DFT results

| Crystal | Space group | Case | Functional | Remark | Result | experimental value |
|---|---|---|---|---|---|---|
| Ga₂AlSb₃ (100) | #119 | 8.8 Å thick film | r²SCAN | - | mean distance to the nearest neighbour 2.650 Å; distance between the film's outermost nuclei 7.141 Å; shortest distance between two atoms 2.631 Å | - |
| Ga₄P₃N | #215 | - | PBE | - | density 4.376 g/cm³; mean distance to the nearest neighbour 2.185 Å; lattice constant a 5.271 Å; mean distance from N to its 4 nearest neighbours 2.082 Å; mean distance from P to its 4 nearest neighbours 2.357 Å | - |
| C14 ZrOs₂ | - | W atom occupying a Zr lattice site, on 1 of 12 sublattice sites | rev-vdW-DF2 | doubtful: it includes the strain energy of another functional's geometry | substitution energy 2.25 eV | - |
| CoCu₂ | #225 | Ru atom occupying a Co lattice site, doped with 12.5% ruthenium | LAK | - | density of states within about 0.4 eV of the Fermi level 0.408 states/eV per atom; spin polarisation near the Fermi level -31.26 %; net spin moment of the cell 16.32 μB; largest spin moment on one atom 2.002 μB | - |
| GeSiC | #12 | - | PBE | - | density of states within about 0.2 eV of the Fermi level 0.066 states/eV per atom | - |
| Zr₄S₄TeSe₃ | - | 2D slab | PBEsol | - | mean distance to the nearest neighbour 2.591 Å; height between the outermost atoms 3.495 Å; lattice constant a 7.413 Å; lattice constant b 12.82 Å; mean distance from Se to its 3 nearest neighbours 2.685 Å; mean distance from Te to its 3 nearest neighbours 2.904 Å | - |
| AgAu₂ (010) | #71 | 10.2 Å thick film | PBEsol | - | mean distance to the nearest neighbour 2.845 Å; distance between the film's outermost nuclei 8.132 Å; shortest distance between two atoms 2.833 Å | - |
| rock-salt ZnO (110) | - | 10.7 Å thick film | PBE | - | work function 5.12 eV | ZnO (P63mc): work function = 4.65 eV |
| MnAu₂ (001) | #139 | 4.3 Å thick film | LDA | - | surface energy 2.01 J/m2 | - |
| alpha-cristobalite-like CO₂ | - | - | PBE+D3 | - | volume 7.6 Å³/atom | CO2 (Pa-3): volume = 14.82 Å³/atom (150 K, diffraction) |
| WZrSe₄ | - | 2D slab | GFN1-xTB (tight binding) | - | mean in-plane Young's modulus of the sheet 56.16 N/m | - |
| TaC (110) | #216 | 6.8 Å thick film | revPBE | - | ionization energy 4.09 eV | - |
| ordered Mg₀.₅Zn₀.₅Cl₂ | #12 | - | LDA | without LO-TO splitting | highest zone-center phonon frequency 350 cm-1 | - |
| WSeTe | #6 | - | LDA | - | formation energy -0.25 eV/atom | - |
| ordered W₀.₅Mo₀.₅Si₂ (110) | #12 | 6.0 Å thick film | PBE | - | density of states within about 0.2 eV of the Fermi level 0.633 states/eV per atom | - |
| Hg₂ZnTe₃ | #5 | Al atom occupying a Hg lattice site, on 1 of 8 sublattice sites | PBEsol | - | substitution energy 0.09 eV | - |
| HfTa2Si6 | C222 | (001) surface, 6.6 Å film | PBE | - | work function 4.11 eV | - |
| Cs₂CuNbSe₄ | #70 | - | PBEsol | - | formation energy -0.97 eV/atom | - |
| SrCu4As2 | R-3m | Se substituting for As, 1 in 8 | optB88-vdW | - | density of states within about 0.4 eV of the Fermi level 0.208 states/eV per atom | - |
| CdMg2ZnTe4 | Pm | - | PBEsol | - | formation energy -0.59 eV/atom | - |
| TaSiC₂ | #156 | - | PBEsol | - | density of states within about 0.4 eV of the Fermi level 0.336 states/eV per atom | - |
| SiP | - | neutral Si on the P site (site 3 of 3) in a sheet, supercell of 36 atoms, under phosphorus-rich conditions | SCAN | doubtful: it includes the strain energy of another functional's geometry | formation energy 2.18 eV | - |
| fcc Sc (111) | - | 8.1 Å thick film | r²SCAN | - | work function 3.74 eV | Sc (P63/mmc): work function = 3.5 eV |
| ordered HgS₀.₅Te₀.₅ (112̄0) | #160 | 4.4 Å thick film | PBE | - | computed smallest direct gap 1.287 eV | - |
| CsCl-type KI (110) | - | 9.2 Å thick film | PBE0@PBE | - | computed band gap 4.62 eV | bulk KI (rocksalt, Fm-3m): band gap = 6.3 eV (80 K, direct, Γ15(3/2)-Γ1 interband threshold, optical absorption) |
| CsCl-type MgPd (110) | - | 11.3 Å thick film | WC | - | work function 4.17 eV | - |
| CsRb3IrCuC4 | P3m1 | - | PBEsol | - | formation energy 0.24 eV/atom | - |
| cubic Na₃SbSe₄ (001) | - | 7.4 Å thick film | PBEsol | - | ionization energy 5.95 eV | - |
| Au₄O₃S₃ | #5 | - | LDA | doubtful: the gap is so narrow that the bands may be inverted | mean electron effective mass 0.52 m_e | - |
| GeSiCSn | Cm | - | SevenNet-0 (machine-learned potential) | - | formation energy 0.40 eV/atom | - |
| Rh (110) | - | 4.0 Å thick film | PBE | - | computed band gap 0.00 eV | bulk Rh (Fm-3m): band gap = 0 eV (a metal, no gap) |
| TaAsCl | #187 | S atom occupying a Cl lattice site, on 1 of 8 sublattice sites | LDA | doubtful: it includes the strain energy of another functional's geometry | substitution energy -0.71 eV | - |